Computed values

When monoclinic NiCrVO5 (nickel chromium vanadium oxide) in C2/c is calculated with a test of r²SCAN+U's magnetic order (no splitting calculated), the HSE06 mean altermagnetic band splitting is 0.000 eV.
We ran r²SCAN+U on monoclinic LiCrO2 (lithium chromium oxide) in C2/m and found that its density is 4.44 g/cm³ and its energy above the convex hull of competing phases is 52 meV atom⁻¹.
We ran DFT (PBE) on cubic Ba2AuAs (barium gold arsenide) in Fm-3m and found that its formation energy is -1.0 eV/atom.
We ran r²SCAN+rVV10 on cubic In5 Na1 S4 Se4 in F-43m and found that its calculated E_g^dir is 0.19 eV.
We ran r²SCAN+rVV10 on Rb2HgS2 in Pa-3 and found that its formation energy is -0.9 eV/atom.
Experiment gives FeCl3 (R-3) an ordered moment of 4.3 μB (for Fe, 4.2 K, neutron diffraction). We ran DFT (PBE) on FeCl3 in R-3 and found that its largest site-resolved magnetic moment is 3.77 Bohr magnetons, its magnetic polarization J is 0.00 T and its energy change from FM to the most stable non-FM ordering is -45 meV per magnetic atom.
When M'-terbium tantalate is calculated with DFT (PBE), the formation energy is -3.3 eV/atom.
We ran DFT (PBE) on tetragonal B1 K1 Li2 P2 in I4/mmm and found that its net magnetic moment μ is 0.0 μB/atom.
When RbLiCl2 in Cmcm is calculated with r2SCAN meta-GGA, the calculated band gap E_g is 5.9 eV.
We ran DFT (PBE) on cubic intermetallic Y2CoAl6 in Fm-3m and found that its formation energy is -0.5 eV/atom.
When rhombohedral CsZn4P3 (cesium zinc phosphide) in R-3m is calculated with r²SCAN+rVV10, the calculated band gap E_g is 0.5 eV.
We ran r²SCAN+rVV10 on MgMnSn in P4/nmm and found that its formation energy is -0.2 eV/atom.
When La2PI2 in P-3m1 is calculated with r²SCAN+rVV10, the shear modulus of elasticity is 15 GPa and the tensile modulus is 38 GPa.
When hexagonal NiPdAs (nickel palladium arsenide) in P-62m is calculated with PBEsol+DMFT at 600 K with a fixed double counting, the magnetic-ion contribution to the states at the poorer edge of the DMFT gap (0 if there is no gap or a wide band sets it) is 0.0 %.
When MnCrO3 in Ibca is calculated with r²SCAN+U, the net magnetic moment μ is 1.4 μB/atom.
When rhombohedral Li3P7 (trilithium heptaphosphide) in R3m is calculated with r2SCAN meta-GGA, the formation energy is -0.4 eV/atom.
We ran DFT (PBE) on tetragonal K3CrO4 (potassium hypochromate) in I-42m and found that its density is 2.53 g/cm³, its energy above the convex hull of competing phases is -1 meV atom⁻¹, its atomisation energy per atom is 4.23 eV/atom and its Fermi-level density of states is 0.72 per eV per atom.
We ran PBEsol, harmonic on Tl2Cd3Te4 in P-3m1 (element: Tl) and found that its PBEsol rms displacement of Tl along one axis at 298 K is 0.187 Å.
We ran r²SCAN+U on YCrSbO6 in P312 and found that its net magnetic moment μ is 0.0 μB/atom.
We ran r²SCAN+U on orthorhombic YNiMn2O6 (yttrium nickel manganese oxide) in Immm and found that its calculated band gap E_g is 0.0 eV.
When NaMoSe2 in P-1 is calculated with r2SCAN meta-GGA, the density is 5.73 g/cm³, the energy above the convex hull of competing phases is 82 meV atom⁻¹ and the atomisation energy per atom is 3.77 eV/atom.
We ran r²SCANh on Sr2BiScO6 in P21/c and found that its calculated band gap E_g is 3.6 eV.
In experiments on CsLiMoO4 (F-43m), the optical gap is 4.2 eV (single crystal, optical absorption edge). We ran HSE06 hybrid DFT on cubic CsLiMoO4 (lithium cesium molybdate) in F-43m and found that its calculated band gap E_g is 6.1 eV.
We ran HSE06 hybrid DFT on monoclinic Br2 Ho1 I1 in C2/m (remark: 4f levels left out) and found that its calculated E_g^dir is 4.45 eV.
When AgAuBr2 in P21/c is calculated with DFT (PBE), the net magnetic moment μ is 0.0 μB/atom.
We ran r2SCAN meta-GGA on tetragonal intermetallic MoFe4Al8 in I4/mmm and found that its formation energy is -0.2 eV/atom.
When monoclinic Hg2PuF8 (mercury plutonium fluoride) in C2 is calculated with HSE06 hybrid DFT, the calculated E_g^dir is 3.69 eV.
When MgSeO4 in Pnma is calculated with r2SCAN meta-GGA, the volume per atom is 12 Å³ per atom.
We ran r²SCAN+U on monoclinic NaV4O5 (sodium vanadium oxide) in Cm and found that its formation energy is -2.2 eV/atom.
We ran DFT (PBEsol) on zavaritskite (bismuth oxide fluoride) and found that its net magnetic moment μ is 0.0 μB/atom.
When orthorhombic U4B15 (uranium boride) in Amm2 is calculated with DFT (PBE), the volume per atom is 10 Å³ per atom.
Experimentally, CdTe (cubic, F-43m) has a bulk modulus of 42.4 GPa (298 K). We ran r²SCAN+rVV10 on cubic CdTe (cadmium telluride) in Pm-3n and found that its bulk modulus K is 33 GPa.